Calculated properties

compound	symmetry	system	method	remark	volume [Å³ per atom]	experimental value
TiCs2F6	P-3m1	-0.75% isotropic strain within the (0001) plane	PBEsol	-	18.1	unstrained TiCs2F6 (P-3m1): volume = 18.59 Å³/atom (295 K, diffraction)
NbHfPb2O6	P4/mmm	+0.75% isotropic strain within the (100) plane	CHGNet 0.3.0 (machine-learned potential)	-	14.3	-
tetragonal ZrSrO3	-	-	r²SCAN	-	14.0	ZrSrO3 (Pnma): volume = 13.79 Å³/atom (diffraction)
SnGeS2	P4/mmm	-	LDA	-	20.9	-
SrCdVO4	I4mm	-	PET-OMat-S (machine-learned potential)	doubtful: it relaxed to a cell whose proportions differ from the given one's by over 8%	13.2	-
Ni2Si	Fm-3m	-	SevenNet-l3i5 (machine-learned potential)	-	12.5	Ni2Si (P63/mmc): volume = 10.51 Å³/atom (diffraction)
SnHf3O8	Cmmm	-	CHGNet 0.3.0 (machine-learned potential)	-	11.0	-
HgMgAs2O7	C2	-	MACE-MPA-0 (machine-learned potential)	doubtful: it relaxed to a cell whose proportions differ from the given one's by over 8%	14.0	-
GaIn2AsSb2	P3m1	uniaxially strained by +1% along [1-100]	PET-OMat-S (machine-learned potential)	-	32.2	-
VCoSi	F-43m	-	PBEsol	-	12.9	VCoSi (Pnma): volume = 12.23 Å³/atom (293 K, diffraction)
Zr3TiO8	I-42m	+0.75% biaxial strain in the (001) plane	MACE-MPA-0 (machine-learned potential)	-	11.7	-
Pb2HfSnO6	I4/m	-	PBEsol	-	13.5	-